Within HSE06 with spin-orbit coupling where it matters, at 300 K, ZnGaAsS [R3m, No. 160] is found to have a conduction-band DOS effective mass from HSE06 of 0.14 m₀.

Within r2SCAN meta-GGA, ordered Na₁.₅Li₀.₅BeF₄ [C2/m, No. 12] is found to have a calculated E_g^dir of 7.70 eV.

In the lab, CuInO2 (R-3m) shows a volume of 13.60 Å³/atom (diffraction). 2H-CuInO₂ was studied in r2SCAN+U, where its V/N equals 13.7 A^3/atom.

K₃LiCuSiAs₃ [P2₁/m, No. 11] was studied in r2SCAN+rVV10, where its net magnetic moment μ equals 0.00 Bohr magnetons per atom.

When TaON (P21/c) is measured, the volume is 10.76 Å³/atom (diffraction). Within r2SCAN meta-GGA, anatase-type TaON is found to have a V/N of 13.1 A^3/atom.

DyMgGa [P6̄2m, No. 189] was studied in r2SCAN meta-GGA, where its G equals 54 GPa and its modulus of elasticity equals 127 GPa.

AlB₂N₃ [Imm2, No. 44] was studied in HSE06 hybrid DFT, where its calculated band gap equals 4.37 eV.

alpha-MgH2 [P42/mnm] (carriers: electrons) was studied in PBEsol, with the gap widened to HSE06's, where its ε_∞ (scissor-corrected to the HSE06 gap) equals 3.7 and its static dielectric constant with the band gap corrected to the HSE06 value equals 10.2.

Within r2SCAN+U, HgFe2O4 [Fd-3m] is found to have a calculated band gap of 1.41 eV.

In4Te2S [Pnnm] (temperature: 300, bands: hse06, carriers: electrons, doping: 19) was studied in perturbation theory (r2SCAN), where its electronic dielectric constant supplied to AMSET equals 15.0.

Si₇Se₁₂S₂ [C2, No. 5] was studied in HSE06 hybrid DFT, where its calculated E_g^dir equals 3.61 eV, its density ρ equals 2.11 g/cc and its formation energy with respect to competing phases equals 16 meV per atom.

TaW₂C₂N [Amm2, No. 38] was studied in r2SCAN meta-GGA, where its phonon-limited resistivity at 300 K along the most conductive direction (r2SCAN) equals 18.42 micro-ohm cm, its ratio of the largest to the smallest principal resistivity calculated with r2SCAN equals 1.38, its ρ_ph(77 K) from Ziman's formula with r2SCAN equals 1.58 micro-ohm cm, its phonon-limited (1/ρ)(dρ/dT) at T = 300 K from r2SCAN equals 0.493 % per K, its τ_Drude (300 K, r2SCAN) equals 45.2 fs and its plasma energy ħω_p (r2SCAN) equals 2.31 eV.

Within r2SCAN+rVV10, Ta₅As₄ [I4/m, No. 87] is found to have a minimum directional plasma frequency of 2.29 eV, a free-carrier plasma frequency along the direction where it is highest of 3.40 eV, a Drude plasma frequency for E ∥ a of 2.29 eV, a plasma frequency along the b axis of 2.29 eV, a ħω_p,c of 3.40 eV and an RMS Fermi velocity v_F,rms of 4.15 10⁵ m/s.

Within r2SCAN, from the optical spectrum, Sr₄Ta₃VO₁₂ [P4/mnc, No. 128] (wavelength: 555, thickness: 200) is found to have a Drude plasma energy ħω_p of 2.16 eV.

ordered Au₃Sn₃.₅Si₁.₅P₆ [C2, No. 5] was studied in perturbation theory (r2SCAN), where its electronic dielectric constant supplied to AMSET equals 25.4.

Within r2SCAN+U, Lu2MoO6 [P2/c] is found to have an E_f of -3.14 eV/atom.

Ba₆Hf₅TiO₁₈ [C2/m, No. 12] was studied in r2SCAN meta-GGA, where its r2SCAN high-frequency relative permittivity equals 4.56.

Within r2SCAN+rVV10, Pb₇GeTe₈ [Fm3̄m, No. 225] is found to have a density ρ of 7.92 g/cc, a formation energy with respect to competing phases of 25 meV per atom and an E_coh per atom of 3.25 eV/atom.

γ-WO₃(100) surface was studied in r2SCAN+U, where its surface energy per unit area equals 0.92 J/m2.

ZrTa₂S₆ [C2/m, No. 12] was studied in r2SCAN+rVV10, where its G equals 32 GPa and its modulus of elasticity equals 78 GPa.

Within HSE06 hybrid DFT, Ga₂Se₅ [Pnn2, No. 34] is found to have an E_f of -0.48 eV/atom.

KPrSnTeSe₂ [P3m1, No. 156] was studied in r2SCAN+rVV10, where its E_f equals -1.40 eV/atom.

Within r2SCAN+rVV10, Sr₂GeI₂ [P2₁/m, No. 11] is found to have a G of 16 GPa and a modulus of elasticity of 39 GPa.

Within HSE06 hybrid DFT, Mg16Cr3S19 [R-3m] is found to have a calculated band gap of 1.23 eV.